With PET-OMat-S (machine-learned potential), we obtain for SnCd3SSe3 (space group R3m) (remark: without LO-TO splitting) a highest-frequency Γ mode without LO–TO splitting of 198 1/cm.

With MACE-MPA-0 (machine-learned potential), we obtain for YP₅ (space group P2₁/m, #11) (under uniaxial strain of +1.6% in the [010] direction) (remark: without LO-TO splitting) a highest-frequency Γ mode without LO–TO splitting of 365 1/cm.

Calculations on Sn₅SSe₂Te₂ (space group R3m, #160) with DFT-r2SCAN (remark: doubtful: this method may have relaxed the cell to another structure than the given one; without LO-TO splitting) yield a highest-frequency Γ mode without LO–TO splitting of 199 1/cm.

With DFT-PBEsol, we obtain for chalcopyrite CuAlTe₂ ((100) biaxial strain, ε = +3%) (remark: without LO-TO splitting) a highest-frequency Γ mode without LO–TO splitting of 309 1/cm.

Calculations on CrTe₂ (space group P6₃/mmc, #194) with r2SCAN+rVV10 (remark: not the ground state; doubtful; without LO-TO splitting) yield a highest-frequency Γ mode without LO–TO splitting of 341 1/cm.

Calculations on CaNiSi₂ (space group R3̄m, #166) with DFT-PBEsol (remark: without LO-TO splitting) yield a highest-frequency Γ mode without LO–TO splitting of 339 1/cm.

In the lab, unstrained InP (zinc blende, F-43m) shows a highest zone-centre phonon of 305 cm⁻¹ (single crystal, 300 K, Raman scattering). With DFT-r2SCAN, we obtain for InP (applied [110]–[001] shear of +2.4%) (remark: without LO-TO splitting) a highest-frequency Γ mode without LO–TO splitting of 298 1/cm.

Calculations on InGa₂PAs₂ (space group I4̄m2, #119) with PET-OMat-S (machine-learned potential) (remark: without LO-TO splitting) yield a highest-frequency Γ mode without LO–TO splitting of 321 1/cm.

Calculations on La₅In (space group P4/mmm, #123) with DFT-PBEsol (remark: without LO-TO splitting) yield a highest-frequency Γ mode without LO–TO splitting of 117 1/cm.

Calculations on TaPt₂ (space group Immm, #71) with DFT-r2SCAN (remark: without LO-TO splitting) yield a highest-frequency Γ mode without LO–TO splitting of 171 1/cm.

With MACE-MPA-0 (machine-learned potential), we obtain for BaRuSb (space group P4/nmm, #129) (remark: without LO-TO splitting) a highest-frequency Γ mode without LO–TO splitting of 195 1/cm.

With rVV10, we obtain for Sn₂Ge₂SSe₃ (space group Pm, #6) ((001) biaxial strain, ε = +2%) (remark: without LO-TO splitting) a highest-frequency Γ mode without LO–TO splitting of 237 1/cm.

Calculations on Li₂GeSe₂Te (space group Imm2, #44) with DFT-PBEsol (remark: without LO-TO splitting) yield a highest-frequency Γ mode without LO–TO splitting of 368 1/cm.

With DFT (LDA), we obtain for Ru₃Pt₂Ni (space group P4/mmm, #123) (remark: without LO-TO splitting) a highest-frequency Γ mode without LO–TO splitting of 260 1/cm.

Calculations on Hf₂ZnAl₃ (space group R3̄m, #166) with DFT-PBEsol (remark: without LO-TO splitting) yield a highest-frequency Γ mode without LO–TO splitting of 485 1/cm.

With PET-OMAD-S (machine-learned potential), we obtain for RhPt₂ (space group P3̄m1, #164) (remark: without LO-TO splitting) a highest-frequency Γ mode without LO–TO splitting of 201 1/cm.

With DFT-r2SCAN, we obtain for CaAl₂O₄ (space group P2₁/m, #11) ((001) biaxial strain, ε = -1.6%) (remark: without LO-TO splitting) a highest-frequency Γ mode without LO–TO splitting of 806 1/cm.

With EAM (force field), we obtain for TaMo₅ (space group Cmmm, #65) ((001) biaxial strain, ε = -1%) (remark: without LO-TO splitting) a highest-frequency Γ mode without LO–TO splitting of 273 1/cm.

Calculations on Zr5Zn (space group P4/mmm) with PET-MAD-S 1.6 (machine-learned potential) (remark: without LO-TO splitting) yield a highest-frequency Γ mode without LO–TO splitting of 178 1/cm.

With MACE-MPA-0 (machine-learned potential), we obtain for Zr₂PdNi₃Al₂ (space group P3m1, #156) (remark: without LO-TO splitting) a highest-frequency Γ mode without LO–TO splitting of 326 1/cm.

With DFT-r2SCAN, we obtain for MgCoSb (space group F4̄3m, #216) (remark: without LO-TO splitting) a highest-frequency Γ mode without LO–TO splitting of 262 1/cm.

Calculations on Pb₄Hg₂Se₃Te₃ (space group Cm, #8) with DFT-PBEsol (remark: without LO-TO splitting) yield a highest-frequency Γ mode without LO–TO splitting of 140 1/cm.

With DFT-PBEsol, we obtain for Ti₃Ir (space group Immm, #71) (remark: without LO-TO splitting) a highest-frequency Γ mode without LO–TO splitting of 299 1/cm.

Calculations on zircon-type BNbO₄ with DFT-PBEsol (remark: without LO-TO splitting) yield a highest-frequency Γ mode without LO–TO splitting of 972 1/cm.

Calculations on In₂Al₃N₅ (space group R3m, #160) (under an applied pressure of 20 GPa) with DFT-PBEsol (remark: without LO-TO splitting) yield a highest-frequency Γ mode without LO–TO splitting of 921 1/cm.

Calculations on CdI2-type HfSe₂ (applied [11̄00]–[0001] shear of +4.5%) with DFT (LDA) (remark: without LO-TO splitting) yield a highest-frequency Γ mode without LO–TO splitting of 221 1/cm.

With GAM, we obtain for MgO₂ (space group Pa3̄, #205) ((001) biaxial strain, ε = -3%) (remark: without LO-TO splitting) a highest-frequency Γ mode without LO–TO splitting of 880 1/cm.

With DFT-r2SCAN, we obtain for RbKS₆ (space group C2/m, #12) (remark: without LO-TO splitting) a highest-frequency Γ mode without LO–TO splitting of 675 1/cm.

With DFT-r2SCAN, we obtain for InGa₃Al₂As₆ (space group Pmm2, #25) (remark: without LO-TO splitting) a highest-frequency Γ mode without LO–TO splitting of 372 1/cm.

With DFT-r2SCAN, we obtain for CsTlO₂ (space group R3̄m, #166) ((0001) biaxial strain, ε = -2.25%) (remark: without LO-TO splitting) a highest-frequency Γ mode without LO–TO splitting of 431 1/cm.

With HSEsol, we obtain for K3O4F (space group I4/mmm) (remark: without LO-TO splitting) a highest-frequency Γ mode without LO–TO splitting of 1303 1/cm.

With PBEsol+D4, we obtain for CsNaPH (space group P3m1, #156) (under an applied pressure of 3 GPa) (remark: without LO-TO splitting) a highest-frequency Γ mode without LO–TO splitting of 2140 1/cm.